compound  symmetry  functional  result  experimental value
Tl₃U₃SnS₈  R-3m  hybrid DFT (HSE06)  calculated minimum vertical gap between the valence and conduction bands 0.89 eV  -
FrRa₂Nb₃O₁₀  P4/mmm  DFT (r2SCAN)  electron band mass 0.46 m0  -
NiPdAuIn  Pmmm  DFT (r2SCAN)  400–700 nm absorption cross section per volume of a sphere in water in the small-particle limit 17 μm²/μm³; 700–1350 nm absorption cross section per volume of a sphere in water in the small-particle limit 3.9 μm²/μm³  -
Cu2O  P21/m  DFT (r2SCAN)  electron occupation of the 3d subshell per copper atom 9.6; occupied Cu 3d band centre relative to EF -2.53 eV; electron occupation of the 2p subshell per oxygen atom 5.2; occupied O 2p band centre relative to EF -5.96 eV  -
Ba₂BiPaS₆  C2/m  r²SCAN+rVV10  formation energy from the elements -1.78 eV atom⁻¹  -
Ba₃Ir₂O₇  I4/mmm  hybrid DFT (HSE06)  highest Ir on-site moment magnitude within atom-centered spheres 0.45 μ_B; highest O on-site moment magnitude within atom-centered spheres 0.14 μ_B  -
Ag12GaSn3  P4/mmm  DFT (r2SCAN)  ρλ along the worst axis 12.5 ×10⁻¹⁶ Ω m²  -
BaPtWO₆  P312  DFT (r2SCAN)  electric field gradient Vzz at Ba -10.2 ×10²¹ V/m²; electric field gradient asymmetry η at the barium nucleus 0.00; abs(CQ) for Ba 58.2 MHz; highest Ba NQR frequency 29.1 MHz; electric field gradient Vzz at W 14.6 ×10²¹ V/m²; electric field gradient asymmetry η at the tungsten nucleus 0.00  -
Y₂MgRu₂  C2/c  DFT (r2SCAN)  calculated energy gap 0.00 eV  -
Sr2PtAu2  C2/m  DFT (r2SCAN)  interband ε2 at 3 eV 9.0; interband ε2 at 5 eV 4.6  -
Ca3Pd7Al2  R-3m  DFT (r2SCAN)  N_3d(EF) of Ca in states/(eV·Ca atom) 0.25; N_4d(EF) of Pd in states/(eV·Pd atom) 0.17; N_3p(EF) of Al in states/(eV·Al atom) 0.47  -
Td-molybdenum ditelluride  -  hybrid DFT (HSE06)  calculated band gap with SOC 0.00 eV  MoTe2 (2H): band gap = 1.0 eV (indirect)
Rb₂MnSnTe₄  Fddd  r²SCAN+rVV10  formation energy from the elements -0.77 eV atom⁻¹  -
W2MoSe4S2  P3m1  r²SCAN+rVV10  calculated minimum direct band gap with spin-orbit coupling 0.31 eV  -
CsUV₃O₁₁  P2₁/c  r²SCAN+SOC  SOC-induced valence-band spin splitting 0.00 meV; spin-splitting parameter α of the valence band 0.00 eV Å; conduction-electron spin splitting 0.00 meV; CB spin-splitting coefficient α 0.00 eV Å  -
CsCuWS₄  P2₁/m  r²SCAN+rVV10  ⟨V_Bader⟩(Cs) 36.4 Å3; ⟨V_Bader⟩(Cu) 13.3 Å3; ⟨V_Bader⟩(W) 14.8 Å3; ⟨V_Bader⟩(S) 30.9 Å3  -
La₃GaO  Pm-3m  r²SCAN+rVV10  modulus of elasticity in shear 40.4 GPa; Young modulus 103 GPa; ν 0.27; crystallographic density Dx 6.73 g/cm3; K 75.1 GPa; universal anisotropy 0.23  -
GaH₄Br  P1  r²SCAN+rVV10  hole mass along an axis tilted 15° from [110] 1.1 m0; hole mass along an axis tilted 14° from [1−10] 1.2 m0; effective mass of holes at 3° to the c-axis 3.6 m0  -
Pr₂BiO₂  I4/mmm  DFT (r2SCAN)  unscreened Drude ħω_p 4.28 eV; smallest eigenvalue of the unscreened plasma frequency tensor 0.19 eV; ħω of the lowest plasmon 2.11 eV; photon-energy span of the clear window above the plasmon 0.49 eV; fraction of incident sunlight absorbed by an opaque specimen 50 %; fraction of daylight transmitted by a 10-nm-thick film 94 %  -
Sr₂ZnBiSb  Cmc2₁  r²SCAN shifted to the HSE06 gap+SOC  calculated absorption onset energy minus bandgap 0.04 eV; threshold energy for direct absorption of 10 per micrometer 1.75 eV; direct absorption coefficient at 589 nm 18 per μm; ideal solar conversion efficiency of a 0.5 micron thick PV cell without phonon-assisted absorption 7.0 %  -
Cu12Mo3O16(SO4)5  Pm  DFT (r2SCAN)  valence-band effective DOS at room temperature 2.3e+20 cm^-3; E(VB) − E(VB−1) in the spin channel of the valence-band maximum 0.01 eV; separation of the valence-band edges of the two spin channels 0.05 eV  -
ScAuGe  F-43m  r²SCAN shifted to the HSE06 gap  direct absorption coefficient at 589 nm 39 per μm; ideal solar conversion efficiency of a 0.5 micron thick PV cell without phonon-assisted absorption 7.7 %  -
Ba6N3Br2Cl  P-3m1  r²SCAN+rVV10 shifted to the HSE06 gap  refractive index extrapolated to infinite wavelength 2.19; electronic contribution to the dielectric constant 4.81; real part of the complex refractive index at 589 nm 2.37; Δn (long-wavelength limit) 0.011; 589 nm birefringence 0.000; threshold energy for direct absorption of 1 per micrometer 2.39 eV  -
Tl3SbS3  R3m  r²SCAN+rVV10  mn* parallel to the (001) plane 0.55 m0; electron effective mass along c 0.44 m0  electron mass = 0.12 m_e (10 K, from exciton line shapes in wavelength-modulated reflection)